DFT results

| crystal | space group | case | method | remark | result | observed |
|---|---|---|---|---|---|---|
| ordered Si$_{0.5}$Ge$_{0.5}$ | Pmma | at 3 GPa | DFT-PBEsol | - | atomic volume 21 Å³/atom | - |
| NiCuIn | P3m1 | - | SevenNet-0 (machine-learned potential) | - | elastic constant C$_{44}$ 46.13 GPa; Poisson's ratio (Hill) 0.433 | - |
| TiTaO$_4$ | I-4m2 | - | SevenNet-0 (machine-learned potential) | without LO-TO splitting | maximum zone-center phonon frequency (no LO-TO splitting) 508 cm^-1 | - |
| ordered SnS$_{0.25}$Se$_{1.75}$ | C2 | keeping the Ge$_4$SSe$_7$ lattice | DFT (LDA) | - | CBM effective mass 0.42 m₀ | - |
| NbMo | Cmmm | +1.5% biaxial strain parallel to (100) | DFT-PBE | - | min. optical phonon freq. at Γ (imag. as negative) 183.2 cm^-1 | - |
| ZnPb$_3$ | I4/mmm | - | DFT-PBE | - | density of states within about 0.2 eV of the Fermi energy 0.544 states/eV per atom; mean carrier speed at the Fermi energy 9.304 10⁵ m/s; ΔE (vs. Fm-3m phase) -3.56 meV atom⁻¹ | - |
| AlTaSe$_4$ | P-6m2 | - | r2SCAN+D3(BJ) | - | atomic volume 22 Å³/atom | - |
| GeSiN$_2$O | Cm | - | PET-OMat-S (machine-learned potential) | - | atomic volume 13 Å³/atom | - |
| BAlN$_2$ | Pmn2$_1$ | - | DFT-PBEsol | - | atomic volume 8 Å³/atom | - |
| YLuGa2O6 | I-42m | - | MACE-MPA-0+D3(BJ) (machine-learned potential) | - | E$_f$ -2.8 eV/atom | - |
| CsSn$_2$Cl$_5$ | I4/mcm | +2% biaxial (001) strain at constant perpendicular cell length | PET-OMat-S (machine-learned potential) | - | strain energy E$_s$ 2.081 meV atom⁻¹; average in-plane stress (tensile positive) 0.471 GPa | - |
| Cs$_2$In$_2$Cr$_2$O$_7$ | P-31m | - | DFT-r2SCAN | - | largest atomic spin magnetic moment 2.920 μB | - |
| PtNiCo$_2$ | P4mm | - | DFT-PBE | - | density of states within about 0.2 eV of the Fermi energy 1.155 states/eV per atom; mean carrier speed at the Fermi energy 2.187 10⁵ m/s; spin polarization P close to the Fermi level -77.27 %; largest atomic spin magnetic moment 1.974 μB | - |
| HfSi | Cmmm | - | DFT-r2SCAN | - | atomic volume 17 Å³/atom | HfSi (Pnma): volume 16.97 Å³/atom (diffraction) |
| TlGaSe$_2$ | I4/mcm | - | HSE06@PBE | - | calculated band gap 1.0 eV | TlGaSe2 (monoclinic, C2/c): band gap 1.95 eV (indirect) |
| SnMgGe2N4 | Cm | - | vdW-DF | - | directional harmonic mean hole mass ⟨1/m$_h$*⟩⁻¹ 0.861 m₀ | - |